Calculated properties

Within PET-OMat-S (machine-learned potential), C15 CaIr2 is found to have an average volume per atom of 18.1 Å³/atom.

Within AM05, NiBiSe (space group P213) is found to have a theoretical E_gap of 0.00 eV.

Within PET-OMAD-S (machine-learned potential), AlN (+2% isotropic strain within the (0001) plane) is found to have a total energy per atom referenced to zero strain of 10.93 meV/atom and an avg. in-plane stress (+ = tension) of 8.040 GPa.

c-BN (-1.5% isotropic strain within the (001) plane) was studied in DFT (PBEsol), where its lowest ω_opt(Γ) (< 0 if imaginary) equals 1071 cm^-1, its directionally averaged lattice thermal conductivity κ_L at 300 K equals 1009 W/mK, its 300 K lattice thermal conductivity (LTC) transverse to the c axis equals 1007 W/mK, its c-axis component of the lattice thermal conductivity tensor at 300 K equals 1014 W/mK and its isotopically pure lattice thermal conductivity κ_pure at 300 K, averaged over x, y and z equals 2097 W/mK. As measured, unstrained BN (F-43m) has a thermal conductivity of 760 W/(m K) (300 K). As measured, unstrained BN (cubic, F-43m) has a thermal conductivity of 6 W/(cm K) (polycrystal) and a thermal conductivity of 6 W/(cm K) (300 K).

Al6TaW (space group Cmmm) was studied in PET-OMat-S (machine-learned potential), where its G_H equals 82.30 GPa, its Hill Young's modulus E_H equals 204.2 GPa, its Poisson's ratio (Voigt–Reuss–Hill average) equals 0.240, its speed of sound (longitudinal, polycrystalline) equals 5.859 km/s, its transverse acoustic velocity v_T in polycrystalline form equals 3.425 km/s and its Debye temperature from elastic wave velocities equals 452.7 K.

Within r2SCAN meta-GGA, Au (space group Fm-3m) (+1.5% biaxial strain in the (110) plane) is found to have a λ of 0.223 and an electron MFP at 300 K of 28.53 nm. In experiments on unstrained Au (Fm-3m), the electron–phonon coupling constant is 0.13 (femtosecond pump-probe reflectivity).

Within DFT (PBEsol), rock-salt LaS (space group Fm-3m) is found to have a unit-cell parameter a of 5.805 Å, a density ρ of 5.805 g/cc and a nearest-neighbor distance averaged over all atoms of 2.903 Å. As measured, it has a = 5.85 Å and a density of 5.75 g/cm³ (cubic).

tetragonal LaC2 (space group I4/mmm) (at 8 GPa) was studied in PET-OMat-S (machine-learned potential), where its average volume per atom equals 15.8 Å³/atom. As measured, LaC2 (I4/mmm) at ambient pressure has a volume of 16.95 Å³/atom (diffraction).

Within r2SCAN meta-GGA, Al2Nb (space group P6/mmm) is found to have a density ρ of 5.026 g/cc, a nearest-neighbor distance averaged over all atoms of 2.656 Å, a unit-cell parameter a of 4.462 Å, a c of 2.815 Å and a mean distance d_avg of the 3 nearest atoms from the Al site of 2.576 Å.

Al2NP (space group R3m) was studied in PET-OMAD-S (machine-learned potential), where its average volume per atom equals 15.0 Å³/atom.

Within r2SCAN meta-GGA, CaF3Ni (space group Pm-3m) is found to have a theoretical E_gap of 0.00 eV.

Within DFT (PBEsol), Pt is found to have an average volume per atom of 15.0 Å³/atom. Experiment gives it a volume of 15.08 Å³/atom (diffraction).

Within PET-MAD-S 1.6 (machine-learned potential), fluorite-type H2Lu (+2.25% isotropic strain within the (001) plane) is found to have an average volume per atom of 10.7 Å³/atom. As measured, unstrained H2Lu (Fm-3m) has a volume of 10.62 Å³/atom (diffraction).

Within DFT-LDA, L21 AlPd2Sc is found to have an average DOS within approximately ±0.2 eV of the Fermi level of 0.465 states/eV per atom and a Fermi-surface average of v_F of 6.356 10⁵ m/s.

Pd2BC2 (space group I4/mmm) was studied in MACE-MPA-0 (machine-learned potential), where its lowest ω_opt(Γ) (< 0 if imaginary) equals -211.4 cm^-1.

Within DFT (PBEsol), rutile F2Mg (space group P4_2/mnm) (under uniaxial strain of +2% in the [001] direction) is found to have a hole conductivity effective mass (directional harmonic mean) of 2.971 m_e, a total energy per atom referenced to zero strain of 1.777 meV/atom and a uniaxial stress (+ tensile, − compressive) of 3.075 GPa.